Simulation summary

Q: What does HSE06 give for Hg substituting for Ag (Hg_{Ag}) (next to 10 Ag and 2 Al) in Ag2 Al1 (space group P2/m) (1 of 16 replaced)?
A: The N(E) within ~0.4 eV of EF is 0.223 states/eV per atom.

Q: What does HSE06 give for C4 Mo2 Nb1 Ta1 (space group Cm)?
A: The N(E) within ~0.4 eV of EF is 0.440 states/eV per atom.

Task: estimate the BLYP result for a neutral Hg vacancy (V_{Hg}) in Hg1 Mg1 Sn2 Te4 (space group P2/m) (32-atom supercell).
Answer: N(E) within ~0.4 eV of EF 0.265 states/eV per atom

Task: estimate the PBEsol result for vanadium substituting for Ir (site 2 of 2) in Ir1 Ta1 (space group Pmma) (V doping level: 16.7%).
Answer: N(E) within ~0.4 eV of EF 0.717 states/eV per atom

Q: What does BLYP give for Sn substituting for Ti (Sn_{Ti}) (14-fold site) in In2 N1 Ti6 (space group P4/mmm) (Sn doping level: 16.7%)?
A: The N(E) within ~0.4 eV of EF is 1.207 states/eV per atom.

Task: estimate the r2SCAN result for Cu substituting for Ru (Cu_{Ru}) in P1 Ru2 Si1 Sr1 (space group I4mm) (1 of 10 replaced).
Answer: N(E) within ~0.4 eV of EF 0.352 states/eV per atom

Task: estimate the PBEsol result for Ir8 Mo23 Ta1 (space group I-4m2).
Answer: N(E) within ~0.4 eV of EF 1.051 states/eV per atom

Task: estimate the r2SCAN result for β1-trinickel silicide.
Answer: N(E) within ~0.4 eV of EF 0.595 states/eV per atom

Task: estimate the HSEsol result for Sb substituting for W (Sb_{W}) (site 2 of 2) in Mo1 Se8 V1 W2 (space group Pmm2) (1 of 4 replaced).
Answer: N(E) within ~0.4 eV of EF 0.313 states/eV per atom

Q: What does HISS give for neutral antisite W on the Pt sublattice (W_{Pt}) (site 2 of 5) in Pt14 Rh1 W1 (space group P4/mmm) (32-atom supercell)?
A: The N(E) within ~0.4 eV of EF is 0.735 states/eV per atom.

Task: estimate the r2SCAN result for neutral antisite Cu on the Ta sublattice (Cu_{Ta}) (8-fold site) in Cu1 Ru4 Ta3 (space group Pmmm) (32-atom supercell).
Answer: N(E) within ~0.4 eV of EF 0.459 states/eV per atom

Task: estimate the PBEsol result for Br2 Hf15 Te10 (space group Cm) (far configuration).
Answer: N(E) within ~0.4 eV of EF 0.503 states/eV per atom

Task: estimate the r2SCAN result for P substituting for O (P_{O}) in Cu2 O1 Ti4 (space group Fd-3m) (1 of 4 replaced).
Answer: N(E) within ~0.4 eV of EF 0.603 states/eV per atom, spin polarisation of the electronic states near the Fermi level -12.55 %, total magnetization of the cell 10.16 Bohr magnetons and largest atomic spin magnetic moment 0.459 Bohr magnetons

Task: estimate the v2-sregTM result for P substituting for S (P_{S}) (site 4 of 4) in Pt5 S4 Se3 Te3 (space group P1) (1 of 8 replaced).
Answer: N(E) within ~0.4 eV of EF 0.236 states/eV per atom

Task: estimate the HSE06 result for Ca3 Cu1 N2 S1 (space group P4/mmm).
Answer: N(E) within ~0.4 eV of EF 0.188 states/eV per atom, spin polarisation of the electronic states near the Fermi level -99.52 % and largest atomic spin magnetic moment 0.356 Bohr magnetons

Q: What does PBEsol give for As substituting for Si (As_{Si}) in Sc4 Si3 (space group I-43d) (1 of 12 replaced)?
A: The N(E) within ~0.4 eV of EF is 0.581 states/eV per atom.

Task: estimate the r2SCAN result for Sc substituting for Ta (Sc_{Ta}) in Ni5 Ta1 (space group Cmmm) (1 of 6 replaced).
Answer: N(E) within ~0.4 eV of EF 0.939 states/eV per atom

Task: estimate the HSE06 result for a neutral Cu vacancy in BaPtCu (space group P-6m2) (24-atom cell).
Answer: N(E) within ~0.4 eV of EF 0.297 states/eV per atom

Q: What does r2SCAN give for a neutral Se vacancy (V_{Se}) (3-fold site) in La1 Rh6 Se8 (space group R-3) (30-atom supercell)?
A: The N(E) within ~0.4 eV of EF is 0.486 states/eV per atom.

Q: What does PBEsol give for Co7 Ni5 Pd4 (space group Pmm2)?
A: The N(E) within ~0.4 eV of EF is 1.138 states/eV per atom, the spin polarisation of the electronic states near the Fermi level is -68.90 % and the largest atomic spin magnetic moment is 1.855 Bohr magnetons.

Task: estimate the r2SCAN result for Sn substituting for Sb (site 2 of 3) in La2AuSb4 (space group P-4m2) (25% Sn).
Answer: N(E) within ~0.4 eV of EF 0.512 states/eV per atom

Q: What does r2SCAN-L give for TaCo2Al (space group Fm-3m)?
A: The N(E) within ~0.4 eV of EF is 0.247 states/eV per atom, the spin polarisation of the electronic states near the Fermi level is 86.15 % and the largest atomic spin magnetic moment is 1.064 Bohr magnetons.
In the lab, it shows an ordered moment of 0.75 μB (for Co).

Q: What does r2SCAN-L give for Ba1 Ga2 Pd2 Sr1 (space group P-3m1)?
A: The N(E) within ~0.4 eV of EF is 0.740 states/eV per atom.

Q: What does HSE12 give for Cd substituting for Zn in Cr4ZnC2P (space group P-6m2) (1 in 4)?
A: The N(E) within ~0.4 eV of EF is 0.194 states/eV per atom, the spin polarisation of the electronic states near the Fermi level is -42.96 %, the total magnetization of the cell is 44.92 Bohr magnetons and the largest atomic spin magnetic moment is 2.718 Bohr magnetons.